First-principles data

Sn2ZrF8 (space group C2/m, monoclinic) was studied in rVV10, where its calculated band gap equals 3.73 eV.
BaTe3 (space group Cmcm, orthorhombic) was studied in M06-2X, where its calculated band gap equals 2.46 eV.
ZrSe2 (space group R-3m) was studied in HSE06+D3(BJ), where its calculated band gap equals 0.55 eV. Experiment gives ZrSe2 (1T, P-3m1) a band gap of 1.1 eV.
Fr6Te2SeS (space group P3) was studied in HSE06, where its calculated band gap equals 2.17 eV.
Within RS-DDH, CsK3Zn2Se4 (space group Cm) is found to have a calculated band gap of 3.75 eV.
Within HSE06, MgS (space group P42/mnm, tetragonal) is found to have a calculated band gap of 4.53 eV.
CdCN2 (space group C2/m, monoclinic) was studied in DD-RSH-CAM, where its calculated band gap equals 4.43 eV.
ZnAlPS (space group R3m, rhombohedral) (+1% biaxial strain in the (10-10) plane) was studied in LAK, where its calculated band gap equals 2.87 eV.
Bi4O4TeS (space group Cmmm, orthorhombic) was studied in DD-r2SCANH, where its calculated band gap equals 1.00 eV.
RbBe2F5 (space group C2, monoclinic) (+4.5% shear strain between [010] and [100]) was studied in TASK, where its calculated band gap equals 11.35 eV.
Within LDA, PbSnSSe (space group R3m, rhombohedral) (-2% biaxial strain in the (0001) plane) is found to have a calculated band gap of 0.00 eV.
Within HSE06, NbMoN (space group P4/nmm, tetragonal) (-2% biaxial strain in the (001) plane) is found to have a calculated band gap of 0.00 eV.
Within rSCAN, Ti2Si (space group Immm, orthorhombic) (on the lattice of Ti2Ga) is found to have a calculated band gap of 0.00 eV.
Within HSE06, LaPt2PdSi2 (space group P-3m1) is found to have a calculated band gap of 0.00 eV.
YBi3S4Se2 (space group Pm, monoclinic) was studied in LDA, where its calculated band gap equals 0.96 eV.
Sb2Se2Te (space group R3m, rhombohedral) was studied in rVV10, where its calculated band gap equals 0.28 eV.
Mg2Zr2Zn (space group I4/mmm, tetragonal) was studied in HSE06, where its calculated band gap equals 0.00 eV.
zincblende ZnS (space group F-43m, cubic) (+2% uniaxial strain along [001]) was studied in r2SCAN, where its calculated band gap equals 2.64 eV. Experimentally, unstrained ZnS (zinc blende, F-43m) has a band gap of 3.7 eV.
RbKSb2S4 (space group C2) (+1.6% biaxial strain in the (001) plane, other dimensions held) was studied in LDA, where its calculated band gap equals 1.64 eV.
TaNb2Si2 (space group P4/mbm, tetragonal) was studied in LDA, where its calculated band gap equals 0.00 eV.
Within HSE06, AuAlF6 (space group R-3, rhombohedral) (on the lattice of CuAlF6) (remark: doubtful: a missing or small moment may come from starting with too little spin, or none) is found to have a calculated band gap of 0.00 eV.
Within rMS-RPBEl, Tl2Au4SbBi (space group Fmmm) is found to have a calculated band gap of 0.00 eV.
Within MS2, KSnSb (space group P3m1) (on the lattice of RbSnSb) is found to have a calculated band gap of 0.39 eV. In experiments on unstrained KSnSb (P63mc), the band gap is 0.54 eV (powder, diffuse reflectance).
Within HSE06, La3YO (space group Pm-3m) (at 0.5 GPa) is found to have a calculated band gap of 0.00 eV.
SrAl4O7 (space group C2/c, monoclinic) was studied in r2SCAN+D3(BJ), where its calculated band gap equals 4.48 eV. Measurements on SrAl4O7 (C2/c) find an optical gap of 5.11 eV (powder, doped with 15% Dy3+, combustion synthesis, UV absorption).
Sr2ZnO2I2 (space group C2/m) was studied in HSE06, where its calculated band gap equals 4.37 eV.
L12 Mn3Ge (space group Pm-3m, cubic) (-1.2% uniaxial strain along [001]) was studied in LAK, where its calculated band gap equals 0.00 eV. Experiment gives unstrained Mn3Ge (phase not stated) a band gap of 0 eV (a metal, no gap).
Within HSE06, KVBr5Cl (space group Imm2, orthorhombic) is found to have a calculated band gap of 1.46 eV.
zincblende ZnSe (+4.5% uniaxial strain along [110], other dimensions held) was studied in HSEsol, where its calculated band gap equals 1.97 eV. When unstrained ZnSe (zincblende, F-43m) is measured, the band gap is 2.82 eV (direct).
Ba3Lu4O9 (space group R3) (+1.5% uniaxial strain along [1-100], other dimensions held) was studied in HSE06, where its calculated band gap equals 4.93 eV. When unstrained Ba3Lu4O9 (R3) is measured, the band gap is 5.64 eV (powder, diffuse reflectance).
Within HSE06, MgMn3SeTe3 (space group C2, monoclinic) is found to have a calculated band gap of 2.49 eV.
Within HSE06, Y3Ir2Zn (space group P4/mmm) is found to have a calculated band gap of 0.00 eV.